LuPt2Si2 in I4/mmm by HSE06 -> lowest optical phonon at the zone centre (negative if imaginary) 52.06 cm⁻¹
orthorhombic copper indium sulfide (CuInS$_2$) in Pmn2$_1$ by PET-OMAD-S (machine-learned potential) -> formation energy -0.45 eV per atom; vs experimental value: CuInS2 (I-42d): formation enthalpy -222 kJ/mol (give or take 0.034, from 902 to 1,110 K, by Knudsen-cell mass spectrometry)
CsZn4P2As in P4/mmm by PBEsol -> formation energy -0.29 eV per atom
W4Se5Te3 in P3m1 by optB88-vdW -> formation energy -0.30 eV per atom
rhombohedral Mg$_5$Cd$_2$S$_7$ in R3m by r2SCAN -> volume 23.4 Å³ per atom
hexagonal BaHSI in P6$_3$mc by HSE06 -> formation energy -1.47 eV per atom
CsKSe6At2 in R3 by AK13 (remark: doubtful) -> hole mass (harmonic mean over directions) 5.201 m_e
MgZrRhZn in F-43m by PBEsol -> formation energy -0.45 eV per atom
MgZr2Ti in P4/mmm by PBEsol+DMFT -> largest lasting moment of a d shell in the paramagnet 0.095 μB, largest instantaneous moment of a d shell 1.627 μB, mass enhancement of the quasiparticles 1.033
monoclinic AlGa$_3$As$_4$ in Cm by r2SCAN (remark: without LO-TO splitting) -> highest zone-center phonon 355 cm⁻¹
orthorhombic VTl$_3$Se$_2$S$_2$ in Fmm2 by r2SCAN -> mean distance from Se to its nearest neighbour 2.294 Å
RbCrF6 in R-3, -3.6% biaxial strain in the (0001) plane by r2SCAN+SOC -> magnetic moment 0.12 μB per atom